rev-vdW-DF2 predicts that tetragonal indium bismuthide [P4/nmm] has a ρ of 8.84 g/cm³, an energy above the convex hull of competing phases of -3 meV per atom and an electronic DOS g(EF) of 0.26 per eV per atom. r²SCAN gives triclinic Ca2Si3O8 [P-1] a hole polaron level depth (ε_pol − E_VBM) of 2.62 eV, a self-trapping energy for holes of 1.01 eV and an energy level above the VBM of a hole self-trapped on O of 2.62 eV. BEEF-vdW, on RPBE's structures predicts that the (0001) facet of hexagonal Ir3Mn [P63/mmc] has an O adsorption energy (BEEF-vdW) of 0.10 eV, a BEEF-vdW-computed energy of adsorption for CO of -2.00 eV and a BEEF-vdW adsorption energy of O relative to that of CO of 2.10 eV. r²SCAN gives the hydrogen interstitial in hexagonal molybdenum dinitride [P-6m2] an excess volume of the cell with one added H atom over the pristine cell of 3.8 Å^3 and a Δμ_tot of the cell upon incorporation of a single H atom of 0.00 Bohr magnetons. r2SCAN+rVV10 predicts that monoclinic Nb5SbSe3 [Cm] has a formation energy from the elements of -0.71 eV atom⁻¹. r²SCAN predicts that cubic TcKO3 [Pm-3m] has a ρ of 5.24 g/cm³, an energy above the convex hull of competing phases of -1 meV per atom, a cohesive energy Ec of 4.93 eV atom⁻¹ and an electronic DOS g(EF) of 0.28 per eV per atom. r²SCAN predicts that monoclinic VPaO5 [P21/c] has an average volume per atom of 13.6 Å³ per atom. HSE predicts that monoclinic In2SrBa2O6 [C2/m] has a net magnetization of 0.00 μ_B/atom. r²SCAN gives Sc3MgN [Pm-3m] a modulus of rigidity of 61 GPa and an elastic modulus (E) of 152 GPa. r²SCAN gives the (116) facet of tetragonal Al2Ni8Si [I4/mmm] (without spin polarization) a surface energy γ of 2.11 J/m^2. r²SCAN gives orthorhombic AuCu6O8 [Immm] a bulk modulus of 130 GPa. r²SCAN gives TlYO2 [R-3m] a ρ of 7.99 g/cm³, an energy above the convex hull of competing phases of 101 meV per atom and a cohesive energy Ec of 5.53 eV atom⁻¹. r²SCAN predicts that CsNa2Ba2H5I2 [I4/mmm] has a modulus of rigidity of 14 GPa and an elastic modulus (E) of 35 GPa. r²SCAN gives monoclinic AlCuPt4 [C2/m] a ρ of 16.77 g/cm³, an energy above the convex hull of competing phases of 59 meV per atom, a cohesive energy Ec of 5.53 eV atom⁻¹ and an electronic DOS g(EF) of 0.58 per eV per atom. r2SCAN+D4 predicts that a neutral N vacancy in Li2ZrN2 [P-3m1] (N-rich) has an E_form of 4.60 eV. r²SCAN predicts that cubic V7TiC8 [Fm-3m] has a ρ of 5.75 g/cm³, an energy above the convex hull of competing phases of 63 meV per atom, a cohesive energy Ec of 6.73 eV atom⁻¹ and an electronic DOS g(EF) of 0.55 per eV per atom. r²SCAN gives orthorhombic Ti2Ca3O7 [Cmc21] an average volume per atom of 11.9 Å³ per atom. r²SCAN gives CsLuHf2O6 [P-31m] a weighted surface energy γ̄ (Wulff shape) of 0.46 J/m^2, a fraction of the Wulff shape covered by the predominant {hkl} family of 54 %, an equilibrium crystal shape (ECS) flatness of 3.3, an elongation of the Wulff shape of 1, a Wulff shape sphericity Ψ of 0.71 and an energy of formation of a 5 nm nanocrystal of -3.313 eV atom⁻¹. r²SCAN gives monoclinic Zr2TlS4 [P21/m] a modulus of rigidity of 21 GPa and an elastic modulus (E) of 53 GPa. GGA-PBEsol predicts that monoclinic titanium aluminide [C2/m] has a net magnetization of 0.00 μ_B/atom. an estimate of Ce³⁺'s light (r2SCAN+U ΔSCF and a learned potential's force constants) predicts that rhombohedral YLu3O6 [R-3] has an estimated ΔE_Stokes(Ce³⁺) of 0.26 eV and an estimated bandwidth of each component of the Ce³⁺ emission doublet at 300 K of 215 meV. r²SCAN gives Ta15SnGeC14 [P3m1] a formation energy from the elements of -0.61 eV atom⁻¹. r2SCAN+rVV10 predicts that Sr3Te2Br2 [I213] has a net magnetization of 0.00 μ_B/atom. r²SCAN predicts that YCuF4 [I41/a] has a formation energy from the elements of -3.30 eV atom⁻¹. r²SCAN predicts that monoclinic AlGaCs2Se3S [C2/c] has an average volume per atom of 31.2 Å³ per atom. r2SCAN+rVV10 predicts that Na2ZrCl6 [P42/mnm] has an average volume per atom of 26.0 Å³ per atom. GW (G0W0@r2SCAN) gives trigonal ZrGa2Se4 [P3m1] (start: r²SCAN) a calculated VBM–CBM gap of 1.53 eV. r2SCAN+rVV10 predicts that orthorhombic germanium diselenide [Fdd2] has a ρ of 4.38 g/cm³, an energy above the convex hull of competing phases of 11 meV per atom and a cohesive energy Ec of 3.44 eV atom⁻¹. As measured, GeSe2 (amorphous) has a density of 4.22 g/cm³. As measured, GeSe2 (phase not stated) has a cohesive energy of 3.14 eV per atom (heats of formation). r²SCAN predicts that CsCl-type zirconium cobalt has a modulus of rigidity of 68 GPa and an elastic modulus (E) of 173 GPa. In experiments on it, the shear modulus is 49.2 GPa (polycrystal, 296 K, ultrasonic) and the Young's modulus is 132 GPa (polycrystal, 296 K, ultrasonic). HSE gives Tl2ThBr6 [C2/c] a calculated VBM–CBM gap of 4.07 eV. r2SCAN+rVV10 gives the (301) facet of cubic Bi12Ir4Li [Im-3] (remark: perhaps lowered by a distortion) a surface energy γ of 0.96 J/m^2. r²SCAN predicts that PtSn4 [P3121] has a formation energy from the elements of -0.18 eV atom⁻¹.